Calculated properties

compound; symmetry; case; expt.; functional; result
Ir3RuNi2Sc6; C2/m; -; -; MACE-MPA-0 (machine-learned potential); mean atomic volume 16.5 Å3/atom
ordered Sc0.25In0.5Al0.25N; Cmmm; -; -; MACE-MPA-0 (machine-learned potential); "VRH shear modulus G 106.4 GPa; E_Hill 269.0 GPa; ν (Hill average) 0.264; longitudinal wave velocity of the polycrystalline aggregate 7.175 km/s; transverse wave speed c_T in a polycrystalline solid 4.064 km/s; elastic-constant Debye temperature T_D 595.7 K"
MnC2N2S2; P-1; -; -; rVV10+SOC; magnetic moment 0.00 μ_B/atom
Al3Ru2Ni; P-3m1; -; -; PET-OMat-S (machine-learned potential); heat of formation -0.70 eV/atom
CdHgTe2; P-4m2; at 8 GPa; -; AM05; min. optical phonon freq. at Γ (imag. as negative) -26.81 cm-1
ordered Mg0.5Zn0.5O; P-3m1; at 10 GPa; Mg0.5Zn0.5O (alloy, P63mc): band gap = 4.5 eV (film); hybrid DFT (HSE06); theoretical E_gap 4.04 eV
CdGePAs; R3m; -; -; DFT (PBEsol); bulk modulus B_0 61 GPa
TaNbWMo; I4/mmm; -; -; r2SCAN+SOC; near-Fermi-level density of states (DOS, window half-width ≈ 0.2 eV) 0.641 states/eV per atom
AuCs2As; Cmcm; -0.75% biaxial strain in the (001) plane; -; DD-RSH-CAM; theoretical minimum direct band gap 1.955 eV
TiLi2TeO6; Fm-3m; -; -; DFT (PBEsol); median optical transition energy E_med 6.021 eV
Ag3SO4F; P-43m; at 4 GPa; -; hybrid DFT (HSE06); "unit cell dimension a 4.961 angstrom; volumetric mass density 5.967 g/cm^3; mean nearest-neighbour (NN) spacing 1.913 angstrom; distance from oxygen to the closest atom in its first coordination shell 1.474 angstrom; maximum first-shell O–neighbour separation r_max 1.474 angstrom; ΔV/V -5.566 %"
Zn2Ni6N; Fm-3m; -; -; HISS; theoretical E_gap 0.00 eV
CdBeSe2; C2; -; -; DFT (r2SCAN); "unit cell dimension a 5.534 angstrom; lattice parameter b 5.532 angstrom; lattice parameter c 5.874 angstrom; volumetric mass density 5.160 g/cm^3; mean nearest-neighbour (NN) spacing 2.373 angstrom; Cd–neighbour distance averaged over the 4 closest atoms 2.623 angstrom"
alpha-beryllium monoxide; -; -; band gap = 10.6 eV (wurtzite); SCAN; theoretical E_gap 8.62 eV
Sn2Pb3S3Se2; R3m; at 1 GPa; -; revPBE0+SOC; theoretical E_gap 1.08 eV
MgTi5Al2; Cmmm; -; -; DFT (LDA); mean atomic volume 16.1 Å3/atom